1. Ti2ZrPb3O9 (Pmm2, #25): MACE-MPA-0 (machine-learned potential) (remark: doubtful: it relaxed to a cell whose proportions differ from the given one's by over 8%) volume 15 Å³ per atom
2. Ru2NbSrSi2 (P4mm, #99): MACE-MPA-0 (machine-learned potential) volume 20 Å³ per atom
3. Ca2CdZnO4 (Pmm2): PBEsol volume 12 Å³ per atom
4. AlSrLiF6 (P312, #149): PBEsol volume 13 Å³ per atom
5. orthorhombic perovskite AlScO3, ε_biax = -1.5% in the (010) plane: PET-OMat-S (machine-learned potential) volume 9 Å³ per atom [expt.: unstrained AlScO3 (Pnma): volume 9.30 Å³/atom (293 K, diffraction)]
6. AgHgAsS3 (Cc): PET-MAD-S 1.6 (machine-learned potential) volume 23 Å³ per atom [expt.: volume 21.86 Å³/atom (diffraction)]
7. In2SbBi (P-4m2, #115): LDA volume 35 Å³ per atom
8. Pb4SnSeTe4 (R3m, #160): PBEsol volume 32 Å³ per atom
9. ZnMgTl2H6 (Fm-3m, #225): PET-MAD-S 1.6 (machine-learned potential) volume 12 Å³ per atom
10. ordered Hf0.6Zr0.4N (C2/m, #12), ε_biax = +1.5% in the (001) plane: PBE volume 12 Å³ per atom
11. Rb2AgTaS4 (Fddd): PET-MAD-S 1.6 (machine-learned potential) volume 30 Å³ per atom [expt.: volume 29.64 Å³/atom (diffraction)]
12. Al2InPAs2 (Imm2, #44), ε_biax = +2.4% in the (010) plane: PBE volume 25 Å³ per atom
13. In2Cu3Au3 (Amm2, #38): PET-OMAD-S (machine-learned potential) volume 16 Å³ per atom
14. wurtzite CdTe (P63mc), at 2 GPa: PBEsol volume 33 Å³ per atom [expt.: CdTe (F-43m) at ambient pressure: volume 34.01 Å³/atom (diffraction)]
15. Mo3ZrC2N2 (P-3m1, #164), ε_biax = +1% in the (11-20) plane: PBEsol volume 11 Å³ per atom
16. NiCu (Pm-3m): EAM (force field) volume 12 Å³ per atom
17. HgPbAsBr (R3m, #160): PBEsol volume 35 Å³ per atom
18. ordered Sn0.1Ge0.8Si0.1 (Cm, #8), ε_biax = -1.5% in the (001) plane: PBEsol volume 23 Å³ per atom
19. rock-salt ScN (Fm-3m): PBE volume 11 Å³ per atom [expt.: volume 10.94 Å³/atom (diffraction)]
20. GaI3O9 (P63, #173), ε_biax = +3.6% in the (0001) plane: PBE volume 16 Å³ per atom [expt.: unstrained GaI3O9 (P63): volume 14.56 Å³/atom (290 K, diffraction)]
21. GaAlIn2O6 (R3, #146): MACE-MPA-0 (machine-learned potential) volume 11 Å³ per atom
22. HfSiGe2 (P3m1): PBE volume 25 Å³ per atom
23. Bi5Sb3 (R3m), +0.8% uniaxial strain along [11-20]: PET-OMAD-S (machine-learned potential) volume 33 Å³ per atom
24. Ga2BAs3 (P3m1, #156): PBE volume 21 Å³ per atom
25. famatinite-type Cu3AsSe4, uniaxially strained by +1.5% along [001]: PET-OMat-S (machine-learned potential) volume 22 Å³ per atom
26. GeHfO4 (Cmmm, #65): revPBE volume 11 Å³ per atom [expt.: GeHfO4 (I41/a): volume 10.34 Å³/atom (diffraction)]
27. Ge2N2O (Cmc21, #36), ε_biax = -1% in the (010) plane: PBE volume 14 Å³ per atom [expt.: unstrained Ge2N2O (Cmc21): volume 13.68 Å³/atom (diffraction)]
28. ordered Zr0.75Ti0.25Si (Pm, #6): r²SCAN volume 17 Å³ per atom
29. Bi6TeSe5 (P3m1, #156), ε_biax = -1.5% in the (0001) plane: PBE+D3 volume 30 Å³ per atom
30. ordered Ge0.25Si0.75 (P3m1, #156), ε_biax = +2.4% in the (0001) plane: RPBE volume 23 Å³ per atom
31. orthorhombic CoMnSi (Pnma, #62): CHGNet 0.3.0 (machine-learned potential) volume 12 Å³ per atom [expt.: volume 12.27 Å³/atom (diffraction)]
32. TaW3 (Pm-3n), +2% biaxial strain in the (110) plane: EAM (force field) volume 17 Å³ per atom